Calculated properties

DyNbO4 (I41/a) by r2SCAN meta-GGA -> cell volume per atom 12.3 Å³/atom
ZrSeS (P21/m) by r²SCAN+rVV10 -> cell volume per atom 24.4 Å³/atom
C₆H₆O₈N₄ (#14) by r²SCAN+rVV10 -> cell volume per atom 9.4 Å³/atom
NbFeB (P-62m) by r²SCAN+rVV10 -> cell volume per atom 11.1 Å³/atom; vs experiment: volume 11.22 Å³/atom (diffraction)
N6 Pr3 Re2 (#139) by r2SCAN meta-GGA -> cell volume per atom 13.9 Å³/atom
Fe1 Na3 O3 (#14) by r²SCAN+U -> cell volume per atom 13.5 Å³/atom; vs experiment: volume 13.73 Å³/atom (diffraction)
AgSbTe (Pnma) by r²SCAN+rVV10 -> cell volume per atom 32.7 Å³/atom
C1 Ga3 N3 Si1 (#156) by r2SCAN meta-GGA -> cell volume per atom 11.1 Å³/atom